DFT results

Crystal & Space group & Method & Average volume per atom [A^3/atom] & measured \\
\hline
AlN & F-43m & revPBE & 10.7 & AlN (P63mc): volume = 10.43 Å³/atom (diffraction) \\
AuPTeI & No. 26 & optB88-vdW & 28.3 & - \\